When cinnabar (mercury sulfide) is calculated with HSE06, the calculated largest energy gap near the Fermi level is 2.217 eV and the calculated HOMO-LUMO energy gap ΔEHL is 2.217 eV. In the lab, HgS (P3221) shows a band gap of 2.0 eV.
When Sn substituting for V in TaVO5 (P4/nmm) (1 in 4) is calculated with PBEsol, the calculated largest energy gap near the Fermi level is 2.072 eV and the calculated HOMO-LUMO energy gap ΔEHL is 0.000 eV.
When a neutral S-on-Se antisite (site 1 of 4) in Ge6SSe4Te (P3m1) (36-atom cell) is calculated with LAK, the calculated largest energy gap near the Fermi level is 0.426 eV and the calculated HOMO-LUMO energy gap ΔEHL is 0.426 eV.
We ran WC on dreyerite (bismuth vanadate) and found that its calculated largest energy gap near the Fermi level is 2.589 eV and its calculated HOMO-LUMO energy gap ΔEHL is 2.589 eV.
We ran LDA on a neutral S antisite on the Se site (site 2 of 3) in monoclinic ordered GeS0.25Se0.75 (P21/m) (32-atom cell) (remark: doubtful: it relaxed to a cell whose proportions differ from the given one's by over 8%) and found that its calculated largest energy gap near the Fermi level is 0.630 eV and its calculated HOMO-LUMO energy gap ΔEHL is 0.630 eV. As measured, GeS0.25Se0.75 (alloy, Pnma) has a band gap of 1.27 eV (nanostructure, diffuse reflectance).
We ran GW (G0W0 from r2SCAN) on monoclinic CdC4N2H4Cl2 (C2/m) and found that its calculated largest energy gap near the Fermi level is 5.311 eV and its calculated HOMO-LUMO energy gap ΔEHL is 5.311 eV.
When Cd substituting for Zn in Zn2Si3O8 (C2/m) (1 in 6) is calculated with GW (G0W0 from r2SCAN), the calculated largest energy gap near the Fermi level is 5.578 eV and the calculated HOMO-LUMO energy gap ΔEHL is 5.578 eV.
We ran HSE06 on substitutional As on the Se site in tetragonal Al2 Mg1 Se4 (I-42m) (1 in 20) (remark: doubtful) and found that its calculated largest energy gap near the Fermi level is 1.666 eV.
When substitutional Sn on the Al site in cubic tetracalcium trialuminate (I-43m) (1 in 12) is calculated with HSE06, the calculated largest energy gap near the Fermi level is 3.839 eV, the calculated HOMO-LUMO energy gap ΔEHL is 0.719 eV, the net spin magnetization integrated over the cell is 1 Bohr magnetons and the maximum spin magnetic moment on a single atom is 0.137 Bohr magnetons.
We ran HISS on neutral F at an interstitial site in double perovskite Bi2MnNiO6 (P21/c) (40-atom cell) and found that its calculated largest energy gap near the Fermi level is 1.635 eV, its calculated HOMO-LUMO energy gap ΔEHL is 0.628 eV, its net spin magnetization integrated over the cell is 19 Bohr magnetons and its maximum spin magnetic moment on a single atom is 2.884 Bohr magnetons.
We ran DD-r2SCANH on Mg2Cd2HgTe5 (C2) and found that its calculated largest energy gap near the Fermi level is 2.278 eV and its calculated HOMO-LUMO energy gap ΔEHL is 2.278 eV.
We ran r2SCAN on Ca2LaAgF8 (I4/mmm) and found that its calculated largest energy gap near the Fermi level is 4.002 eV and its calculated HOMO-LUMO energy gap ΔEHL is 4.002 eV.
We ran HSE06+D3 on substitutional Se on the Br site in orthorhombic ordered TlOCl0.5Br0.5 (Pmm2) (1 in 4) and found that its calculated largest energy gap near the Fermi level is 1.446 eV, its calculated HOMO-LUMO energy gap ΔEHL is 1.446 eV, its net spin magnetization integrated over the cell is 1 Bohr magnetons and its maximum spin magnetic moment on a single atom is 0.591 Bohr magnetons.
We ran CAM-B3LYP on Mg5Zn3O8 (R-3m) and found that its calculated largest energy gap near the Fermi level is 7.078 eV and its calculated HOMO-LUMO energy gap ΔEHL is 7.078 eV.
We ran HISS on substitutional Mn on the Si site in zinc silicate-V (1 in 4) (remark: doubtful) and found that its calculated largest energy gap near the Fermi level is 3.070 eV. Experiment gives undoped Zn2SiO4 (willemite, R-3) a band gap of 5.4 eV.
When a neutral missing Te atom (next to 3 Pb and 3 Sr) in trigonal Pb2 Sr1 Te3 (P-3m1) (24-atom cell) is calculated with PBEsol (remark: doubtful), the calculated largest energy gap near the Fermi level is 0.642 eV.